1. monoclinic ScVO<sub>4</sub> (#13): r2SCAN+rVV10 (remark: without LO-TO splitting) highest Γ-point phonon frequency 869 cm⁻¹; vs observed: ScVO4 (I41/a): highest zone-centre phonon 826.1 cm⁻¹ (powder, Raman)
2. cubic Ba<sub>3</sub>Ir<sub>4</sub>Si<sub>4</sub> (#217): DFT (PBEsol) room-temperature resistivity 80.9 μΩ cm
3. monoclinic Ca<sub>2</sub>TiGeO<sub>6</sub> (#14): r2SCAN meta-GGA high-frequency dielectric constant 4.76, lowest optical phonon frequency at Γ 106 cm⁻¹, top of the phonon spectrum at Γ with the LO–TO correction applied 824 cm⁻¹, frequency of the softest polar mode 106 cm⁻¹, Δn(0) 2.06
4. orthorhombic SiH<sub>2</sub>I<sub>2</sub> (#42): r2SCAN+rVV10 net spin moment 0.00 μB/atom
5. monoclinic SnGeI<sub>4</sub> (#4): HSE06+D3 net spin moment 0.00 μB/atom
6. monoclinic In<sub>2</sub>(CN<sub>2</sub>)<sub>3</sub> (#12): r2SCAN meta-GGA high-frequency dielectric constant 3.81, lowest optical phonon frequency at Γ 116 cm⁻¹, top of the phonon spectrum at Γ with the LO–TO correction applied 2258 cm⁻¹
7. orthorhombic K<sub>2</sub>AgVS<sub>4</sub> (#70): HSE06 hybrid DFT calculated smallest direct band-gap energy E<sub>g</sub>,dir 2.40 eV
8. tetragonal NaMgHg<sub>2</sub> (#123): r2SCAN meta-GGA net spin moment 0.00 μB/atom